PBEsol+D3(BJ)-ATM+SOC run on rutile stannic oxide, -0.75% biaxial strain in the (100) plane (remark: without LO-TO splitting) finished: highest-frequency Γ mode without LO–TO splitting = 752 cm^-1 [experiment: unstrained SnO2 (rutile, P42/mnm): highest zone-centre phonon = 776 cm⁻¹ (B2g Raman)]
MACE-MPA-0 (machine-learned potential) run on cubic Ta6AlSn (space group Pm-3) (remark: without LO-TO splitting) finished: highest-frequency Γ mode without LO–TO splitting = 152 cm^-1
PBEsol run on rhombohedral vanadium trioxide, -3% biaxial strain in the (10-10) plane (remark: without LO-TO splitting) finished: highest-frequency Γ mode without LO–TO splitting = 667 cm^-1
vdW-DF2 run on hexagonal silver copper sulfide (space group P6_3/mmc) (remark: without LO-TO splitting) finished: highest-frequency Γ mode without LO–TO splitting = 150 cm^-1
MACE-MPA-0 (machine-learned potential) run on triclinic Cd4Hg2S4TeSe (space group P1), +1.5% biaxial strain in the (001) plane (remark: without LO-TO splitting) finished: highest-frequency Γ mode without LO–TO splitting = 247 cm^-1
PBEsol run on rhombohedral Co2PdSn4 (space group R-3m), +0.75% biaxial strain in the (0001) plane (remark: without LO-TO splitting) finished: highest-frequency Γ mode without LO–TO splitting = 210 cm^-1
PBEsol run on orthorhombic ordered Al0.5In0.5P0.25As0.25Sb0.5 (space group Fmm2) (remark: without LO-TO splitting) finished: highest-frequency Γ mode without LO–TO splitting = 363 cm^-1
r2SCAN run on tetragonal CdNiSnSe4 (space group I-4), on the lattice of CdZnSnSe4 (remark: doubtful: the run may have ended in a false, metastable or unconverged electronic or spin state; without LO-TO splitting) finished: highest-frequency Γ mode without LO–TO splitting = 228 cm^-1
PET-MAD-S 1.6 (machine-learned potential) run on orthorhombic Co4ZrTaSi4 (space group Cmmm), +1.6% biaxial strain in the (001) plane (remark: without LO-TO splitting) finished: highest-frequency Γ mode without LO–TO splitting = 523 cm^-1
r2SCAN run on MgGaP (space group P4/nmm) (remark: without LO-TO splitting) finished: highest-frequency Γ mode without LO–TO splitting = 364 cm^-1
PBEsol run on orthorhombic ScAgAlSn (space group Pmmm), on the lattice of ScAgGaSn (remark: without LO-TO splitting) finished: highest-frequency Γ mode without LO–TO splitting = 279 cm^-1
r2SCAN run on cubic AgSnSb (space group F-43m), +2.25% uniaxial strain along [001], other dimensions held (remark: without LO-TO splitting) finished: highest-frequency Γ mode without LO–TO splitting = 100 cm^-1
PET-OMAD-S+D3(BJ) (machine-learned potential) run on monoclinic KNaTeBr4Cl2 (space group C2) (remark: doubtful: it relaxed to a cell whose proportions differ from the given one's by over 8%; without LO-TO splitting) finished: highest-frequency Γ mode without LO–TO splitting = 254 cm^-1
PBEsol run on orthorhombic BaCd3Te4 (space group Cmmm) (remark: without LO-TO splitting) finished: highest-frequency Γ mode without LO–TO splitting = 149 cm^-1
PET-OMat-S (machine-learned potential) run on tetragonal Mo2Ag2Cu (space group I4mm), at 12 GPa (remark: without LO-TO splitting) finished: highest-frequency Γ mode without LO–TO splitting = 246 cm^-1
HSE06 run on cubic TiV2Ru (space group F-43m), at 6 GPa (remark: without LO-TO splitting) finished: highest-frequency Γ mode without LO–TO splitting = 302 cm^-1
r2SCAN run on tetragonal Hf3MoRu2 (space group P4/mmm) (remark: without LO-TO splitting) finished: highest-frequency Γ mode without LO–TO splitting = 222 cm^-1
HSE06+D3(BJ) run on 3R-niobium disulphide (space group R3m), +0.5% biaxial strain in the (0001) plane (remark: without LO-TO splitting) finished: highest-frequency Γ mode without LO–TO splitting = 411 cm^-1 [experiment: unstrained NbS2 (3-layer polytype, R3m): highest zone-centre phonon = 450 cm⁻¹ (Raman spectroscopy)]
HSE06 run on trigonal magnesium telluromolybdate (space group P312) (remark: without LO-TO splitting) finished: highest-frequency Γ mode without LO–TO splitting = 739 cm^-1
r2SCAN run on trigonal VTi2SiC4 (space group P3m1), -1% uniaxial strain along [11-20] (remark: without LO-TO splitting) finished: highest-frequency Γ mode without LO–TO splitting = 791 cm^-1
MACE-MPA-0 (machine-learned potential) run on monoclinic Hg2Ag3 (space group C2/m) (remark: without LO-TO splitting) finished: highest-frequency Γ mode without LO–TO splitting = 108 cm^-1
PBEsol run on monoclinic YAgSn2S4 (space group P2/m), +2% uniaxial strain along [001], other dimensions held (remark: without LO-TO splitting) finished: highest-frequency Γ mode without LO–TO splitting = 274 cm^-1
PBEsol run on monoclinic Ga3AlN3Sb (space group Cm) (remark: without LO-TO splitting) finished: highest-frequency Γ mode without LO–TO splitting = 601 cm^-1
PBEsol run on rhombohedral InGa3BSb5 (space group R3m) (remark: without LO-TO splitting) finished: highest-frequency Γ mode without LO–TO splitting = 525 cm^-1